Simulation summary

Compound, Space group, Functional, V/N [A^3/atom], observed
tetragonal Cd₂Zr₅Th, #123, r2SCAN+rVV10, 22.9, -
cubic AgCs, #221, GGA-PBE, 46.5, -
Al2Se3, Pnma, r2SCAN+rVV10, 25.8, Al2Se3 (Cc): volume = 24.63 Å³/atom (diffraction)
Cs3As, Pmmn, r²SCAN, 43.5, "Cs3As (P63cm): volume = 46.77 Å³/atom (293 K, diffraction)"
orthorhombic ReMn₃N₄, #63, r²SCAN, 10.2, -
cubic Nb₂Eu₂O₇, #227, r²SCAN, 13.5, -
PbAl2Te4, I422, r2SCAN+rVV10, 32.0, -
tetragonal NiK₃O₂, #123, r²SCAN, 23.5, NiK3O2 (P41212): volume = 21.34 Å³/atom (diffraction)
monoclinic LiMnO2, C2/m, r²SCAN, 9.2, LiMnO2 (Pmmn): volume = 9.24 Å³/atom (diffraction)
monoclinic Rb₃BAs₂, #15, r2SCAN+rVV10, 33.9, volume = 34.62 Å³/atom (diffraction)
cubic ZnBeMn₆C₂, #225, r²SCAN, 12.2, -
orthorhombic NiCuK₄S₄, #23, r²SCAN, 25.2, -